{"formula": "Be", "sg": "P63/mmc", "case": "+1.6% biaxial (0001) strain at constant perpendicular cell length", "xc": "AM05", "calculated bandgap [eV]": 0.00, "observed": "unstrained Be (P63/mmc): band gap 0 eV (a metal, no gap)"}
{"formula": "rhombohedral Sb", "sg": "R-3m", "case": "+1.5% biaxial strain in the (0001) plane", "xc": "PET-MAD-S 1.6 (machine-learned potential)", "minimum optical phonon frequency ω_min at the Γ point (imaginary modes negative) [1/cm]": 112.3}
{"formula": "fluorite-type AuIn2", "xc": "LDA", "volume [A^3/atom]": 22.6, "observed": "volume 22.91 Å³/atom (diffraction)"}
{"formula": "CrN6NbTi4", "sg": "P-3m1", "xc": "GGA-PBEsol", "magnetic moment [Bohr magnetons per atom]": 0.17}
{"formula": "HgLiNaTe2", "sg": "P-4m2", "xc": "PET-MAD-S 1.6 (machine-learned potential)", "ΔHf [eV per atom]": -0.67}
{"formula": "CoGeTi", "sg": "P-62m", "xc": "r²SCAN", "magnetic moment [Bohr magnetons per atom]": 0.13}
{"formula": "AgIn", "sg": "C2/m", "case": "-3.6% biaxial (001) strain at constant perpendicular cell length", "xc": "r²SCAN", "minimum optical phonon frequency ω_min at the Γ point (imaginary modes negative) [1/cm]": 64.23}
{"formula": "GeO8SiSn2", "sg": "Cmmm", "case": "uniaxial strain ε = -3% along [010]", "xc": "LDA", "reciprocal of the direction-averaged inverse hole effective mass [m0]": 1.327}
{"formula": "SSb4Se2Te3", "sg": "Cm", "xc": "rSCAN", "remark": "doubtful: the average over energy may be far from the value at the Fermi level itself, and can even change the other way", "density of states within about 0.2 eV of the Fermi energy [states/eV per atom]": 0.177}
{"formula": "ordered In0.5Ga0.5Se", "sg": "P-6m2", "case": "with the lattice vectors of InGaS2", "xc": "HSE", "calculated minimum direct band gap [eV]": 1.827}
{"formula": "AgSrZn2", "sg": "P4/mmm", "xc": "GGA-PBEsol", "bulk modulus B0 [GPa]": 50}
{"formula": "Ni3Sn4", "sg": "C2/m", "case": "+1.5% biaxial (001) strain at constant perpendicular cell length", "xc": "GGA-PBE", "density of states within about 0.2 eV of the Fermi energy [states/eV per atom]": 0.468, "total energy per atom referenced to zero strain [meV per atom]": 5.312, "avg. in-plane stress (+ = tension) [GPa]": 3.065}
{"formula": "C5Hf3VW", "sg": "R3m", "xc": "PET-OMat-S (machine-learned potential)", "bulk modulus B0 [GPa]": 265}
{"formula": "CuO", "sg": "P42/mmc", "case": "(001) biaxial strain, ε = -0.8%", "xc": "PBE+D3", "calculated bandgap [eV]": 0.00}
{"formula": "AlAsInSb", "sg": "Pmm2", "xc": "AM05", "ΔHf [eV per atom]": -0.18}
{"formula": "AuZn2Sn2", "sg": "Ccc2", "case": "+1.5% uniaxial strain along [010]", "xc": "GGA-PBE", "density of states within about 0.2 eV of the Fermi energy [states/eV per atom]": 0.390, "stress along the uniaxial loading direction (positive for tension) [GPa]": 0.697}
{"formula": "F4MgMn", "sg": "P4/mmm", "xc": "GGA-PBE", "volume [A^3/atom]": 11.2}
{"formula": "TaVO5", "sg": "I4mm", "case": "at 6 GPa", "xc": "rev-vdW-DF2", "calculated bandgap [eV]": 0.19}
{"formula": "NbMo3S8", "sg": "Imm2", "case": "-0.8% uniaxial strain along [100]", "xc": "LDA", "remark": "doubtful", "density of states within about 0.4 eV of the Fermi energy [states/eV per atom]": 0.241}
{"formula": "MnNaO2", "sg": "P-1", "case": "-3% biaxial (001) strain at constant perpendicular cell length", "xc": "GGA-PBEsol", "maximum local spin moment [Bohr magnetons]": 3.414, "total energy per atom referenced to zero strain [meV per atom]": 18.98, "avg. in-plane stress (+ = tension) [GPa]": -9.650, "observed": "unstrained MnNaO2 (P-1): ordered moment 2.92 μB (for Mn, neutron powder diffraction)"}
{"formula": "CCuSi", "sg": "F-43m", "xc": "LDA", "ΔHf [eV per atom]": 1.36}
{"formula": "SiO2", "sg": "P3121", "case": "+2.4% biaxial strain in the (0001) plane", "xc": "non-SCC DFTB (tight binding)", "volume [A^3/atom]": 12.9, "observed": "unstrained SiO2 (P3221): volume 12.55 Å³/atom (diffraction)"}
{"formula": "B2 AuZn", "sg": "Pm-3m", "xc": "rSCAN", "density of states within about 0.2 eV of the Fermi energy [states/eV per atom]": 0.214}
{"formula": "BrO3Rb", "sg": "R3m", "xc": "HSE06@PBE", "calculated minimum direct band gap [eV]": 5.671}